r²SCAN's bands fitted to HSE06's (with spin-orbit coupling) predicts that Tl2CdSnTe4 (space group I-42m) (temperature: 900, bands: hse06, carriers: holes, doping: 19) has a band gap of the bands used, in HSE06 with spin-orbit coupling of 0.68 eV.

r²SCAN+D4 predicts that HgHfS2 (space group R-3m) has a volume of 25.0 Å³ per atom.

r²SCAN gives BaZn2O3 (space group Pna2_1) (temperature: 300) a lattice thermal conductivity in its best direction at 300 K by the Boltzmann equation in r2SCAN of 2.55 W/(m K), a mean lattice thermal conductivity with one isotope of each element at 300 K by the Boltzmann equation in r2SCAN of 2.14 W/(m K), a share of the heat-carrying phonons' scattering that is by four-phonon collisions at 300 K by the Boltzmann equation in r2SCAN of 9.7 %, a free path beyond which half of the heat is carried at 300 K by the Boltzmann equation in r2SCAN of 18.5 nm, a lattice thermal conductivity along a at 300 K by the Boltzmann equation in r2SCAN of 1.91 W/(m K) and a lattice thermal conductivity along b at 300 K by the Boltzmann equation in r2SCAN of 1.89 W/(m K).

r²SCAN gives wolframite InTaO4 (space group P2/c) a lattice thermal conductivity along a at 300 K by the Boltzmann equation in r2SCAN of 12.72 W/(m K), a lattice thermal conductivity along b at 300 K by the Boltzmann equation in r2SCAN of 9.54 W/(m K), a lattice thermal conductivity along c at 300 K by the Boltzmann equation in r2SCAN of 16.02 W/(m K), a free path beyond which half of the heat is carried at 300 K by the Boltzmann equation in r2SCAN of 48.8 nm, a mean lattice thermal conductivity with one isotope of each element at 300 K by the Boltzmann equation in r2SCAN of 12.77 W/(m K) and a share of the heat-carrying phonons' scattering that is by four-phonon collisions at 300 K by the Boltzmann equation in r2SCAN of 4.0 %.

r²SCAN with independent particles and HSE06's gap, at 589 nm gives Mg3Te2Se (space group Cc) a birefringence at 589 nm, if that lies below the direct gap of 0.002 and a refractive index at 589 nm, if that lies below the direct gap of 2.35.

isotropic Eliashberg theory in r²SCAN predicts that LaTc2Ge2 (space group C2/m) has a superconducting temperature by isotropic Eliashberg theory in r2SCAN of 0.7 K.

r²SCAN gives K3NaCr2O8 (space group C2/c) a shear modulus of 21 GPa and a Young's modulus of 52 GPa.

r²SCAN+U, with HSE06's ε∞ gives monoclinic double perovskite Lu2NiMnO6 a static dielectric constant of 16.4.

r²SCAN, intrinsic part, bands filled at 300 K predicts that Hf4TiN4 (space group I4/m) (remark: without its moments) has a spin Hall conductivity in r2SCAN with the spin along its own flow of 187 ħ/e S/cm and a spin Hall conductivity in r2SCAN of -425 ħ/e S/cm.

LDA against the same mixture relaxed again predicts that Hf4TiC5 (space group R-3m) (compare: mixture) has an energy in LDA above the mixture of its competing phases of 28 meV per atom.

r²SCAN predicts that NdSc(PO4)2(1 0 0) (space group I-4m2) has a surface energy of 0.61 J/m².

r²SCAN+rVV10 gives NbMo3 (space group Fm-3m) a volume of 16.0 Å³ per atom.

r²SCAN gives CuZn2InS4(1 2 0) (space group Pmn2_1) a surface energy of 0.51 J/m².

r²SCAN predicts that Y3NiZn3Ge2 (space group P-62m) has a shear modulus of 54 GPa and a Young's modulus of 135 GPa.

r²SCAN+rVV10 predicts that Na3HgBi(1 1 0) (space group P2_1/m) has a surface energy of 0.44 J/m².

HSE predicts that Sr2AlSbO6 (space group I4/m) has a calculated band gap of 4.27 eV.

r²SCAN gives γ-brass Au5Cd8 a bulk modulus of 95 GPa.

r²SCAN+rVV10 predicts that AlS (space group P6_3/mmc) has a volume of 21.8 Å³ per atom.

Experimentally, CaSc2O4 (Pnma) has a volume of 11.80 Å³/atom (diffraction). r²SCAN+U gives CaSc2O4 (space group Fd-3m) a volume of 13.3 Å³ per atom.

PBEsol, for the best-conducting or the mean polarisation predicts that InTa3N4 (space group Pm-3m) (wavelength: 633, thickness: 10) (remark: above a zero of ε1 at 3.27 eV that is too damped to count) has an energy of the lowest plasmon for the best-conducting or the mean polarisation of 14.96 eV.

Experiment gives InAs (F-43m) a surface energy of 0.43 J/m² (single crystal, (110) face, indentation). r²SCAN gives NaCl-type InAs(2 1 0) a surface energy of 0.50 J/m².

HSE06+D3 predicts that LiAlTe2 (space group I-42d) has a calculated least direct gap of 2.94 eV, a calculated band gap with spin-orbit coupling of 2.69 eV, a density of 4.29 g/cm³ and an energy above competing phases of -49 meV/atom.

r²SCAN predicts that TiMoB2 (space group Amm2) has a phonon-limited resistivity at 300 K along the best direction in r2SCAN, with any correction for spin-orbit coupling of 11.69 μΩ cm.

r²SCAN gives Pd6Ag3Sb (space group P2_1/m) a volume of 16.3 Å³ per atom.

r²SCAN+U, with HSE06's ε∞ predicts that Li4Ni3Sn3Sb2O16 (space group Cm) has a highest vibration at Γ, with the longitudinal shift of 775 cm⁻¹.

r²SCAN, with independent particles gives Ba2IrSiO6 (space group Fm-3m) a film's extinction coefficient k at 248 nm of 0.52 and a film's refractive index n at 248 nm of 2.18.

Experimentally, Zn3V2O8 (Cmce) has a bulk modulus of 120 GPa (298 K, X-ray diffraction). r²SCAN gives Zn3V2O8 (space group Cmce) a bulk modulus of 131 GPa.

r²SCAN gives Zn2TeO5 (space group Pna2_1) a volume of 11.1 Å³ per atom.

r²SCAN+U gives Mg3VO4 (space group P2/c) a free path beyond which half of the heat is carried at 300 K by the Boltzmann equation in r2SCAN+U of 43.6 nm and a share of the heat-carrying phonons' scattering that is by four-phonon collisions at 300 K by the Boltzmann equation in r2SCAN+U of 5.7 %.

HSE predicts that Cu3Te2S (space group Cmcm) has a formation energy of -0.18 eV per atom.

r²SCAN gives Li2NiGa (space group F-43m) a density of 4.77 g/cm³, an energy above competing phases of 16 meV/atom, a cohesive energy of 2.92 eV/atom and a states at Fermi level of 0.43 per eV per atom.

r²SCAN predicts that La2Rh6B(2 1 1) (space group Fm-3m) has a work function of 3.58 eV.